First-principles data

crystal; symmetry; system; method; remark; result; experiment
PtNiPd2Ge4; Pm; (2+2) SL; PBEsol; -; "D_calc 10.30 g/cm^3; average nearest-neighbor distance ⟨d_NN⟩ 2.438 Å; lattice parameter a 6.086 Å; unit-cell edge length b 3.575 Å; cell length c 11.22 Å; conventional-cell β 90.06 °"; -
AlPtBa; P-6m2; -; PBEsol; -; "lattice parameter a 4.319 Å; cell length c 4.930 Å; D_calc 7.493 g/cm^3; average nearest-neighbor distance ⟨d_NN⟩ 2.831 Å; average distance d_avg from Ba to the 12 nearest atoms 3.506 Å"; -
antifluorite Na2Se; -; -; SevenNet-l3i5 (machine-learned potential); -; formation enthalpy -1.08 eV per atom; formation enthalpy = -343 kJ/mol (cubic, 298 K)
CoTe2; -; two-dimensional crystal, bilayer, parallel stacking, Te over Co; rev-vdW-DF2; -; "lattice parameter a 3.651 Å; average nearest-neighbor distance ⟨d_NN⟩ 2.538 Å; vertical height h between the lowest and highest atoms 8.816 Å; center-to-center interlayer distance 5.965 Å"; -
WSeTe; -; two-dimensional crystal; PBE+D3(BJ); -; "lattice parameter a 3.390 Å; average nearest-neighbor distance ⟨d_NN⟩ 2.604 Å; vertical height h between the lowest and highest atoms 3.513 Å"; -
HfSeTe; C2/m; -; PBE+D3(BJ); -; average distance d_avg from Hf to the 6 nearest atoms 2.772 Å; -
bcc Cr; -; -; LDA; -; atomic volume 10.9 Å³ per atom; volume = 11.99 Å³/atom (diffraction)
NaAgCl2; P4/mmm; 1 + 1 superlattice; MACE-MPA-0 (machine-learned potential); -; "G_H 10.45 GPa; Young's modulus (Voigt–Reuss–Hill average) 28.19 GPa; Poisson's ratio from the Hill-averaged bulk and shear moduli 0.349; longitudinal acoustic velocity (polycrystalline average) 3.490 km s⁻¹; isotropic aggregate V_S 1.682 km s⁻¹; elastic Debye temperature θ_D 198.9 K"; -
PtTiSiGe; Pm; (1+1) SL; PBEsol; -; calculated E_gap 0.00 eV; -
Sn2ZrHfS6Se2; P3m1; (1+1) SL; PBE+D3(BJ); -; hole eff. mass (directional harmonic avg.) 0.310 m_0; -
Bi2AgLiCs4; Amm2; (2+2) SL; PBE; -; calculated E_gap 0.59 eV; -
PdNiSi2; P2_1/m; -; PBE; -; formation enthalpy -0.50 eV per atom; -
cubic SrTiO3; Pm-3m; -; PBEsol; -; "lattice parameter a 3.893 Å; D_calc 5.164 g/cm^3; average nearest-neighbor distance ⟨d_NN⟩ 2.108 Å; average distance d_avg from Ti to the 6 nearest atoms 1.946 Å"; a = 3.897 Å (cubic perovskite), density = 5.13 g/cm³ (specific gravity)
YGdO3; P3m1; -; PBEsol; -; atomic volume 13.6 Å³ per atom; -
Cs2IBr; P4/mmm; (1+1) SL; PBEsol; -; "D_calc 4.622 g/cm^3; average nearest-neighbor distance ⟨d_NN⟩ 3.806 Å; lattice parameter a 6.211 Å; cell length c 4.401 Å; average distance d_avg from I to the 8 nearest atoms 3.806 Å; average distance d_avg from Br to the 8 nearest atoms 3.806 Å"; -
anatase TiO2; -; -; LDA; -; atomic volume 11.1 Å³ per atom; volume = 12.01 Å³/atom (diffraction)
Cu2Ni2RhCo; Pmm2; (2+2) SL; PBEsol; -; calculated E_gap 0.00 eV; -
TaZrGe2Si2; P2; (2+2) SL; PBE; -; "D_calc 7.976 g/cm^3; average nearest-neighbor distance ⟨d_NN⟩ 2.651 Å; lattice parameter a 5.071 Å; unit-cell edge length b 8.700 Å; cell length c 5.132 Å; conventional-cell β 119.4 °"; -
Hf4CN; Cmmm; 1 + 1 superlattice; PBE; -; electronic DOS in a window of about ±0.4 eV centered on the Fermi energy 0.477 states/eV per atom; -
ZrHf3Si2N2; Pm; -; LAK; -; electronic DOS in a window of about ±0.4 eV centered on the Fermi energy 0.351 states/eV per atom; -
ZnCdSSe; R3m; -; PBE; -; hole eff. mass (directional harmonic avg.) 0.249 m_0; -
CuNi2Pt; P3m1; -; PBE; -; "electronic DOS in a window of about ±0.4 eV centered on the Fermi energy 1.215 states/eV per atom; degree of spin polarisation around E_F -61.05 %; largest on-site spin moment 0.756 Bohr magnetons"; -
Si3H; -; two-dimensional crystal, bilayer, parallel stacking, H over Si; GLLB-SC; -; calculated E_g^dir 2.105 eV; -
WTiTa2C2N2; P3m1; (2+2) SL; PBE; -; electronic DOS in a window of about ±0.4 eV centered on the Fermi energy 0.407 states/eV per atom; -
SiGeO4; F-43m; (1+1) SL; r²SCAN; doubtful; hole eff. mass (directional harmonic avg.) 1.721 m_0; -
TiSSe; -; two-dimensional crystal; PBE+D3(BJ); doubtful; vacuum work function 5.39 eV; -
ZrHfBaSrO6; P4/mmm; (2+2) SL; optB86b-vdW; -; calculated E_gap 3.39 eV; -
HfSTe; -; sheet; PBE+D3(BJ); -; formation enthalpy -0.99 eV per atom; -
Mg4S2TeSe; R3m; (1+1) SL; SevenNet-0 (machine-learned potential); -; "C44 14.38 GPa; Poisson's ratio from the Hill-averaged bulk and shear moduli 0.330; longitudinal acoustic velocity (polycrystalline average) 4.880 km s⁻¹; isotropic aggregate V_S 2.458 km s⁻¹; elastic Debye temperature θ_D 274.5 K"; -
PtPdGeSi; Pm; (1+1) SL; PBE; -; atomic volume 16.0 Å³ per atom; -
NiPdGeSi; Pm; -; r²SCAN; -; calculated E_gap 0.00 eV; -
Pb2CSi; P-4m2; -; PET-OMAD-S (machine-learned potential); -; atomic volume 23.6 Å³ per atom; -